Calculated properties

[PBE0] orthorhombic TiBaO3, (001) in-plane biaxial strain of -1.2%: calculated minimum direct energy gap = 4.624 eV; vs lab value: unstrained TiBaO3 (tetragonal, P4mm): smallest direct gap 3.13 eV (single crystal, 298 K, from k^2 extrapolation, optical absorption edge)
[HSE06] 3R-GaSe: calculated minimum direct energy gap = 1.582 eV; vs lab value: band gap 2.0 eV
[HSE06@PBE] CsCl-type RbI, (001) biaxial strain, ε∥ = +2%, ε⊥ = 0: calculated minimum direct energy gap = 4.538 eV; vs lab value: unstrained RbI (NaCl structure, Fm-3m): band gap 6.3 eV
[HSE06@PBE] SnCs2Br3I3 [R3m]: calculated minimum direct energy gap = 1.425 eV; vs lab value: SnCs2Br3I3 (cubic, Fm-3m): band gap 1.43 eV
[HSE06@PBE] wurtzite LiCl, applied [0001]–[11-20] shear of +1.5%: calculated minimum direct energy gap = 7.290 eV; vs lab value: unstrained LiCl (NaCl structure, Fm-3m): band gap 9.4 eV
[PBE0@PBE] MoW3S4Se4 [Cm], (100) in-plane biaxial strain of +1.6%: calculated minimum direct energy gap = 2.533 eV
[LDA] HfSSe [P3m1], (0001) in-plane biaxial strain of +0.5%: calculated minimum direct energy gap = 1.462 eV
[WC+SOC] PtS [P42/mmc]: calculated minimum direct energy gap = 0.436 eV; vs lab value: optical gap 0.8 eV (300 K, direct)